First-principles data

Task: estimate the LDA result for magnesium zinc oxide (MgZnO2) (P3m1, trigonal) (+3% biaxial strain in the (0001) plane).
Answer: harmonic average of the effective mass of holes over crystal directions 0.696 m_0

Task: estimate the r2SCAN result for chalcopyrite zinc germanium phosphide (-2% biaxial strain in the (001) plane).
Answer: me* 0.34 m_0

Task: estimate the HSE06@PBE result for Cd2SeTe (P3m1, trigonal) (at 8 GPa).
Answer: calculated minimum direct band gap 1.171 eV

Task: estimate the PBE result for Ni2Ag3Cu2Ga intermetallic (Pmmm, orthorhombic).
Answer: formation energy from the elements 0.04 eV atom⁻¹

As measured, Ge2SeS (alloy, Pnma) has a band gap of 1.38 eV (polarised absorption and photoreflectance).
Q: What does LDA give for Ge2SeS (Pmc2_1, orthorhombic)?
A: The calculated electronic band gap is 0.38 eV.

Q: What does LDA give for indium gallium nitride (In4GaN5) (R3m, rhombohedral)?
A: The formation energy from the elements is -0.40 eV atom⁻¹.

Q: What does PBE give for potassium manganese selenide (K6MnSe4) (P6_3mc, hexagonal) (spins ferromagnetic) (remark: doubtful: it includes the strain energy of another functional's geometry)?
A: The formation energy from the elements is -1.08 eV atom⁻¹.

Q: What does r2SCAN give for PbSnSeTe (R3m, rhombohedral) (remark: doubtful: it includes the strain energy of another functional's geometry)?
A: The formation energy from the elements is -0.46 eV atom⁻¹.

Task: estimate the PET-OMAD-S (machine-learned potential) result for Nb4S3Se4Te (P3m1, trigonal) (remark: doubtful: it includes the strain energy of another functional's geometry).
Answer: formation energy from the elements -0.90 eV atom⁻¹

Task: estimate the PBEsol result for Ti4Co7Ge3Si3 (R3m, rhombohedral) (-3% biaxial strain in the (0001) plane) (remark: doubtful: the average over energy may be far from the value at the Fermi level itself, and can even change the other way).
Answer: density of states within about 0.4 eV of the Fermi energy 0.722 states/eV per atom

Q: What does SCAN give for SnSiC2 (P63mc)?
A: The calculated minimum direct band gap is 2.350 eV.

Task: estimate the PBEsol result for Sc5YN6 (C2/m) (+3% uniaxial strain along [100]).
Answer: density of states within about 0.4 eV of the Fermi energy 0.042 states/eV per atom, E_strain 10.62 meV atom⁻¹ and stress along the uniaxial loading direction (positive for tension) 9.240 GPa

Q: What does WC give for B2NP (P-4m2)?
A: The harmonic average of the effective mass of holes over crystal directions is 0.255 m_0.

Q: What does PBE give for Co6GeSi5 (Pmm2, orthorhombic)?
A: The magnetization M is 0.17 μ_B/atom.

Q: What does vdW-DF-C09 give for AgHV2O6 (R3, rhombohedral)?
A: The formation energy from the elements is -1.84 eV atom⁻¹.

Q: What does revPBE give for TiAg intermetallic (P4/nmm, tetragonal) (on the lattice of TiCu)?
A: The density of states within about 0.2 eV of the Fermi energy is 0.507 states/eV per atom.